Simulation summary

When Zr4O7Te in Pmm2 (-1.2% uniaxial strain along [010]) is calculated with DFT (PBEsol), the volume is 14.0 Å³/atom.
We ran DFT (LDA) on Be3MnCoZn3 in P-4m2, #115 and found that its formation energy is -0.02 eV/atom.
We ran DFT (PBEsol) on B2 PdIn and found that its density of states within about 0.2 eV of the Fermi level is 0.365 states/eV per atom and its mean Fermi velocity is 9.661 10⁵ m/s.
When a two-dimensional (2D) nanosheet of Bi2Te2Se (+1.6% biaxial strain in its plane) is calculated with PBE0@PBE, the electron affinity is 4.35 eV.
We ran DFT (r2SCAN) on Si2CGe in Cm, #8 (+3% uniaxial strain along [100], other dimensions held) and found that its density of states within about 0.4 eV of the Fermi level is 0.181 states/eV per atom, its energy relative to the unstrained cell is 9.441 meV/atom and its uniaxial stress, positive in tension is 6.763 GPa.
We ran DFT (PBEsol) on InNaO in P4/mmm (-2.4% biaxial strain in the (001) plane) and found that its volume is 15.8 Å³/atom.
When NiCO3 in R-3c (no spin) is calculated with WC, the volume is 8.6 Å³/atom. As measured, NiCO3 (R-3c) has a volume of 8.98 Å³/atom (diffraction).
We ran DFT (PBEsol) on TlAlPAs in P3m1, #156 and found that its shear modulus (Hill average) is 29.14 GPa, its Young's modulus (Hill average) is 75.66 GPa, its elastic constant C11 is 102.9 GPa, its elastic constant C12 is 45.04 GPa, its elastic constant C13 is 34.82 GPa and its elastic constant C33 is 127.5 GPa.
When FeCoF2Cl2 in Cmmm, #65 is calculated with DFT (LDA), the calculated band gap is 0.00 eV.
When CuP2 in P21/c, #14 (+2.4% uniaxial strain along [010]) is calculated with DFT (r2SCAN) (remark: doubtful), the mean electronic relative permittivity is 14.63 and the long-wavelength refractive index (mean over directions) is 3.825. Experiment gives CuP2 (monoclinic, P21/c) an electronic permittivity of 10.5 (film, 300 K, spectroscopic ellipsometry).
We ran hybrid DFT (HSE06) on ordered PbSnS1.5Se0.5 in Pm, #6 (remark: doubtful: the step to a band edge, which was taken from another method's bands, may not hold here) and found that its calculated band gap is 0.00 eV.
We ran DFT (PBE) on Cu2ScGaO4 in P-3m1 and found that its formation energy is -1.81 eV/atom.